Calculations on Cd(Ga) (3-fold site) in monoclinic Ga2CS (space group Cm) (+3.6% biaxial strain in the (10-10) plane (indexed on the ordered cell), 1 in 16) with PBEsol (remark: doubtful: the moment doesn't fit the electron count, so bands are partly filled on this k-mesh) yield a net spin moment of the cell of 0.766 μB and a largest spin moment on one atom of 0.072 μB. Calculations on the (110) surface of NbS2 (space group P42/mnm) (8.5 Å film) with PBE yield a work function of 5.22 eV. Calculations on a neutral Zn interstitial in Zn2SSe (space group P3m1) (36-atom cell, from the pure elements) with PBE (remark: doubtful: it includes the strain energy of another functional's geometry) yield a formation energy of 2.99 eV. With PBE, we obtain for the (110) B1 lead selenide surface (8.8 Å slab) an electron affinity of 3.56 eV. When PbSe (Fm-3m) is measured, the electron affinity is 4.2 eV. With PBE, we obtain for the (010) monoclinic Ge2BiSbTe5 surface (space group Cm) (9.2 Å slab) a mean distance to the nearest neighbour of 2.824 Å, a distance between the film's outermost nuclei of 6.818 Å and a shortest distance between two atoms of 2.697 Å. With RPBE, we obtain for the (100) tetragonal HfCo2Si2 surface (space group I4/mmm) (3.7 Å slab) a density of states within about 0.2 eV of the Fermi level of 0.810 states/eV per atom. Calculations on rhombohedral SnZn2GeS6 (space group R3) with revTPSS (remark: doubtful: it includes the strain energy of another functional's geometry) yield an energy of mixing from ZnSnS3 and ZnGeS3 in the R3c structure of 5.769 meV/atom. With PBE+D3, we obtain for S substituting for P (next to 3 Al and 1 P) in GaAlP2 (space group R3m) (1 in 14) (remark: doubtful: it includes the strain energy of another functional's geometry) a substitution energy of 0.10 eV. Calculations on an atomically thin sheet of rhombohedral Sn2GeSe6 (space group R-3) (number of layers: 2) with PBE+D3(BJ) yield a mean distance to the nearest neighbour of 2.618 Å, a height between the outermost atoms of 9.080 Å and a mean spacing of the layers of 5.952 Å. With PBE, we obtain for rock-salt YBi (space group Fm-3m) a density of states within about 0.2 eV of the Fermi level of 0.150 states/eV per atom and a mean Fermi velocity of 6.967 10⁵ m/s. Calculations on a neutral Ge vacancy (site 2 of 2) in Si3CGe2 (space group P3m1) (24-atom cell) with LDA yield a density of states within about 0.4 eV of the Fermi level of 0.248 states/eV per atom. Calculations on tetragonal ZnCaF4 (space group P4/mmm) with HSE06@PBE yield a computed band gap of 6.58 eV. Calculations on neutral Pt(i) in cubic In7Pt3 (space group Im-3m) (40-atom host supercell) with MS2 yield a density of states within about 0.4 eV of the Fermi level of 0.275 states/eV per atom. With r2SCAN, we obtain for Si(As) in orthorhombic In2PAs (space group Pmn21) (1/8 substitution) (remark: doubtful) a substitution energy of 1.82 eV. Calculations on the (001) cubic iridium monosilicide surface (space group P213) (4.7 Å slab) with HSE06 (remark: doubtful: the step to a band edge, which was taken from another method's bands, may not hold here) yield a computed smallest direct gap of 0.677 eV. Calculations on hexagonal Ga5Ba (space group P6/mmm) with r2SCAN (remark: doubtful) yield a density of states within about 0.4 eV of the Fermi level of 0.422 states/eV per atom. With PBEsol, we obtain for the (110) CsCl-type iron monoaluminide surface (6.0 Å slab) a mean distance to the nearest neighbour of 2.451 Å, a distance between the film's outermost nuclei of 4.268 Å and a shortest distance between two atoms of 2.434 Å. Calculations on a sheet of r-BN (space group R3m) (2 layers) with LDA yield a cleavage energy of 0.16 J/m². Calculations on neutral v(Y) (next to 3 Mg and 9 Y) in hexagonal YMg (space group P-6m2) (supercell of 24 atoms, under magnesium-rich conditions) with MS2 (remark: doubtful: it includes the strain energy of another functional's geometry) yield a formation energy of 1.16 eV. Calculations on an atomically thin sheet of 1T-SnSSe (number of layers: 4) with PBE+D3(BJ) yield a cleavage energy of 0.37 J/m². With PBE, we obtain for the (100) tetragonal CuBaSbF surface (space group P4/nmm) (4.5 Å slab) a density of states within about 0.2 eV of the Fermi level of 0.353 states/eV per atom. With PET-OMat-S (machine-learned potential), we obtain for a neutral C vacancy in Ti2HfCN2 (space group Imm2) (30-atom cell, from the pure elements) a formation energy of 1.54 eV. Calculations on Sn(Sb) (site 1 of 3) in a sheet of BiSb3Se6 (1/6 substitution) with r2SCAN yield a work function of 5.36 eV. With WC, we obtain for the (001) ullmannite-type NiSbSe surface (12.1 Å slab) (remark: doubtful: it includes the strain energy of another functional's geometry) a surface energy of 0.71 J/m². With r2SCAN, we obtain for neutral v(Mg) in monoclinic ZnMgO2 (space group C2/m) (48-atom host supercell) (remark: doubtful) a net spin moment of the cell of 2 μB. With r2SCAN, we obtain for Bi substituting for Te in zinc-blende CdTe (space group F-43m) (1 in 16) (remark: doubtful) a net spin moment of the cell of 1 μB. Calculations on the (11-20) rhombohedral ZnMgTe2 surface (space group R3m) (4.4 Å slab) with HSEsol yield an electron affinity of 2.84 eV. Calculations on the (001) magnesium oxide surface (12.6 Å slab) with PBEsol yield a mean distance to the nearest neighbour of 2.103 Å, a distance between the film's outermost nuclei of 10.60 Å and a shortest distance between two atoms of 2.092 Å. Calculations on trigonal Hg3PbCd2S3Se3 (space group P31m) with LDA yield a volume of 27.2 Å³ per atom. With PW91, we obtain for the (100) tetragonal Ag2Y surface (space group I4/mmm) (3.6 Å slab) a work function of 3.41 eV. With PBEsol, we obtain for hexagonal zinc sulfide a lattice constant a of 3.778 Å, a lattice constant c of 6.202 Å, a density of 4.221 g/cm³, a mean distance to the nearest neighbour of 2.317 Å and a shortest distance between two atoms of 2.317 Å. In experiments on it, a = 3.822, c = 6.27 Å (powder, X-ray diffraction) and the density is 4.09 g/cm³ (wurtzite 2H, X-ray density). With PBE, we obtain for trigonal AgSbSeTe (space group P3m1) a lattice constant a of 4.235 Å, a lattice constant c of 6.922 Å, a density of 6.735 g/cm³, a mean distance to the nearest neighbour of 2.953 Å and a shortest distance between two atoms of 2.924 Å.